At the PBE level, rhombohedral BaZrF6 (barium hexafluorozirconate) (space group R-3) shows an atomic volume of 16.0 Å3/atom. In experiments on BaZrF6 (Cmme), the volume is 15.02 Å³/atom (293 K, diffraction).
At the r2SCAN level, hexagonal YMgAl4 (space group P6_3mc) shows a calculated bandgap of 0.00 eV.
At the r2SCAN level, monoclinic Ba2Eu(BO3)2 (space group Cm) shows an atomic volume of 14.9 Å3/atom.
According to r2SCAN, rhombohedral Lu6TeO12 (space group R-3) has a crystal density of 9.33 g/cm³, an energy relative to competing phases of -38 meV/atom and a cohesive energy Ec of 6.65 eV atom⁻¹.